Simulation summary

Q: What does DFT (PBE) give for tetragonal TlInClBr (space group P4mm) (under uniaxial strain of +1% in the [001] direction)?
A: The cell length a is 3.968 angstrom, the c is 8.098 angstrom, the ρ is 5.660 g/cm^3, the average nearest-neighbor distance is 3.262 angstrom, the d_min(Cl–first shell) is 3.221 angstrom and the maximum distance from Cl to its first-shell neighbors is 4.054 angstrom.

Task: estimate the DFT (PBE) result for tetragonal PbTiO3 (space group P4mm) ((001) in-plane biaxial strain of +1%).
Answer: computed E_g 1.91 eV

Q: What does r²SCAN0 give for hexagonal Sc2BiAlO6 (space group P-6m2)?
A: The computed smallest valence-to-conduction band gap at the same k-point is 4.122 eV.

Q: What does vdW-DF-C09 give for cubic SrTiO3 (space group Pm-3m) (remark: without LO-TO splitting)?
A: The highest optical phonon frequency at Γ is 545 cm⁻¹.
Measurements on it find a highest zone-centre phonon of 544 cm⁻¹ (cubic perovskite, single crystal, 300 K, infrared ellipsometry).

Q: What does DFT (PBEsol) give for sinoite (Si2N2O)?
A: The atomic volume is 11.8 Å³ per atom.
Experiment gives it a volume of 11.76 Å³/atom (diffraction).

Q: What does DFT (PBEsol) give for Sb2PCl (space group P3m1) (at 1.5 GPa)?
A: The atomic volume is 23.9 Å³ per atom.

Q: What does DFT (PBEsol) give for Zr5SiN8 (space group R-3m)?
A: The electron effective mass is 0.33 m₀.

Q: What does r²SCAN+rVV10 give for monoclinic RuNi3Ge3Si (space group Pm) ((001) in-plane biaxial strain of -1.2%)?
A: The electronic density of states near the Fermi level (within about 0.2 eV) is 0.225 states/eV per atom.

Task: estimate the rev-vdW-DF2 result for trigonal InBNP (space group P3m1).
Answer: ρ 5.120 g/cm^3, average nearest-neighbor distance 2.086 angstrom, cell length a 2.924 angstrom, c 14.95 angstrom and average first-shell bond length around the In site 2.925 angstrom

Task: estimate the PBE+D3(BJ) result for monoclinic TaW3S8 (space group Cm).
Answer: cell length a 12.01 angstrom, length of lattice vector b 3.199 angstrom, c 11.09 angstrom, ρ 7.798 g/cm^3, average nearest-neighbor distance 2.410 angstrom and β (conventional cell) 98.89 deg

Task: estimate the DFT (PBEsol) result for HfTi2N3 (space group P-3m1) (-0.8% biaxial strain in the (11-20) plane).
Answer: strain component in the direction normal to (11-20) 0.513 %

Task: estimate the SevenNet-0 (machine-learned potential) result for CaAgGaSb2 (space group P3m1).
Answer: Hill-averaged shear modulus G_H 8.67 GPa, Young's modulus (Voigt–Reuss–Hill average) 24.11 GPa, elastic modulus C11 57.30 GPa, elastic modulus C12 35.39 GPa, elastic modulus C13 30.56 GPa and elastic modulus C33 36.22 GPa